First-principles data

Q: What does mBEEF give for ZnCd$_{4}$S$_{4}$Te (I$\bar{4}$)?
A: The harmonic mean of the directional hole effective masses is 0.395 m0.

Q: What does r2SCAN give for BaCuGe (P63/mmc)?
A: The theoretical density is 5.820 g/cc, the mean nearest-neighbor separation is 2.805 Å, the unit cell dimension a is 4.261 Å, the c lattice constant is 9.928 Å and the average nearest-neighbor distance at the 3-coordinate Cu site is 2.460 Å.

Q: What does PET-OMat-S (machine-learned potential) give for GaBiS$_{2}$ (P2/c)?
A: The G$_{H}$ is 21.08 GPa, the E$_{VRH}$ is 57.07 GPa, the Poisson's ratio (Voigt–Reuss–Hill average) is 0.354, the longitudinal sound velocity v$_{l}$ (polycrystalline) is 3.908 km s⁻¹, the transverse sound velocity v$_{t}$ of the polycrystalline aggregate is 1.860 km s⁻¹ and the Debye temperature from elastic wave velocities is 217.9 K.

Q: What does r2SCAN give for CoNi$_{5}$ (P4/mmm) (-1.6% uniaxial strain parallel to [110])?
A: The net magnetic moment μ is 0.92 μB/atom.

Task: estimate the r2SCAN result for CrMoNi$_{10}$ (I4/mmm) (remark: doubtful).
Answer: volume 11.0 A^3/atom

Q: What does BEEF-vdW give for Ti3Zn (I4/mmm)?
A: The heat of formation is -0.10 eV atom⁻¹.

Task: estimate the r2SCAN result for AgRu$_{7}$ (P4/mmm) (constrained to the AgCu$_{7}$ lattice) (remark: without LO-TO splitting).
Answer: highest-frequency Γ mode without LO–TO splitting 329 cm-1

Q: What does PBEsol give for Co$_{3}$Al$_{2}$Ge$_{2}$ (Immm) (+1% biaxial strain parallel to (100))?
A: The calculated E$_{g}$ is 0.00 eV.

Q: What does r²SCAN+D4 give for BiSb$_{3}$O$_{8}$ (C2) (+1% biaxial strain parallel to (001))?
A: The average ε$_{∞}$ is 4.897 and the directionally averaged long-wavelength refractive index is 2.213.

Task: estimate the PBEsol+D3 result for Cd2SeS (P-4m2) (3 + 3 superlattice).
Answer: volume 26.1 A^3/atom

Q: What does SevenNet-l3i5 (machine-learned potential) give for LuGaNb$_{2}$O$_{8}$ (Cm)?
A: The volume is 14.1 A^3/atom.

Measurements on unstrained TiSi2 (Fddd) find a volume of 14.14 Å³/atom (diffraction).
Task: estimate the PBEsol result for C54 titanium disilicide (Fddd) (-3.6% biaxial strain parallel to (001)).
Answer: volume 12.9 A^3/atom

Task: estimate the PBEsol on HSE06 bands+SOC result for Sc$_{2}$InGaN$_{4}$ (Amm2) (-2.4% uniaxial strain parallel to [100]).
Answer: directionally averaged electron mobility at 300 K 667.8 cm²/Vs, electron mobility along the stress direction at 300 K 627.9 cm²/Vs, average electron mobility perpendicular to the stress at 300 K 687.7 cm²/Vs, one-third of the trace of the hole mobility tensor at 300 K 57.02 cm²/Vs, hole mobility along the stress direction at 300 K 86.54 cm²/Vs and mean hole mobility transverse to the applied stress at 300 K 42.26 cm²/Vs

Task: estimate the rigid-ion Morse (force field) result for MgZnO$_{2}$ (R3m) (-1% biaxial strain parallel to (0001)).
Answer: elastic strain energy 1.741 meV atom⁻¹ and average in-plane stress (σ$_{xx}$ + σ$_{yy}$)/2 (tensile > 0) -2.389 GPa

Q: What does r2SCAN give for hafnium titanate (HfTiO$_{4}$) (I4$_{1}$md)?
A: The volume is 11.5 A^3/atom.

Q: What does HSE06 give for Pt$_{4}$Si$_{3}$Ge (R3m)?
A: The volume is 15.1 A^3/atom.

Q: What does PBEsol+DMFT give for Y$_{2}$CoZnC (P4/mmm)?
A: The calculated E$_{g}$ is 0.00 eV.

Task: estimate the HSE06 result for HfTaNbC$_{3}$ (P3m1) (+2.4% biaxial strain parallel to (11$\bar{2}$0)).
Answer: calculated E$_{g}$ 0.00 eV

Task: estimate the r2SCAN result for potassium metagallate (KGaO$_{2}$) (Pna2$_{1}$) (remark: doubtful).
Answer: harmonic mean of the directional hole effective masses 3.700 m0

Q: What does PBEsol give for MoZnB$_{4}$ (Immm)?
A: The heat of formation is -0.03 eV atom⁻¹.

Q: What does r2SCAN give for Fe$_{7}$CoN$_{2}$ (I4/mmm)?
A: The theoretical density is 7.343 g/cc, the mean nearest-neighbor separation is 2.034 Å, the c lattice constant is 7.401 Å and the average nearest-neighbor distance at the 2-coordinate Co site is 1.837 Å.

Q: What does WC give for NbAu5 (P2/m)?
A: The DOS within ~0.4 eV of E$_{F}$ is 0.771 states/eV per atom.

Q: What does PET-OMAD-S (machine-learned potential) give for gallia (Ga$_{2}$O$_{3}$) (P6$_{3}$/mmc)?
A: The energy relative to the C2/m phase is 67.69 meV atom⁻¹.

Task: estimate the SevenNet-l3i5 (machine-learned potential) result for Ag$_{2}$CuGeS$_{4}$ (I$\bar{4}$) (remark: without LO-TO splitting).
Answer: highest-frequency Γ mode without LO–TO splitting 331 cm-1

Task: estimate the HSE06 result for La$_{4}$S$_{2}$TeSeH$_{4}$ (C2/m) (-1.5% biaxial strain parallel to (010)).
Answer: calculated E$_{g}$ 2.64 eV

Q: What does PBEsol give for TiRhAl$_{5}$ (P4/mmm)?
A: The electrical resistivity at 300 K is 16.4 uOhm cm.

Q: What does PBEsol give for Sr$_{3}$CaS$_{4}$ (P4/mmm)?
A: The incompressibility is 55 GPa.

Task: estimate the BEEF-vdW result for RbCd4P2As (R-3m).
Answer: G$_{H}$ 19.66 GPa, E$_{VRH}$ 49.80 GPa, elastic modulus C$_{11}$ 74.29 GPa, elastic modulus C$_{12}$ 28.87 GPa, elastic modulus C$_{13}$ 18.24 GPa and elastic modulus C$_{33}$ 49.83 GPa

Q: What does r2SCAN give for HfMo$_{2}$CN$_{2}$ (I4mm)?
A: The theoretical density is 10.30 g/cc, the mean nearest-neighbor separation is 2.118 Å, the unit cell dimension a is 3.078 Å, the c lattice constant is 13.97 Å and the average nearest-neighbor distance at the 6-coordinate Mo site is 2.268 Å.

In the lab, unstrained As2Se3 (amorphous) shows an optical gap of 1.8 eV (approximate).
Q: What does N12-SX give for arsenic(III) selenide (As$_{2}$Se$_{3}$) (R$\bar{3}$m) (+1.2% biaxial strain parallel to (0001))?
A: The calculated E$_{g}$ is 0.75 eV.

Task: estimate the PBEsol+DMFT result for ZrTiAl$_{2}$ (P4/mmm).
Answer: calculated E$_{g}$ 0.00 eV

Q: What does MACE-MPA-0 (machine-learned potential) give for In$_{3}$Ga$_{2}$P$_{3}$Sb$_{2}$ (R3m)?
A: The volume is 27.7 A^3/atom.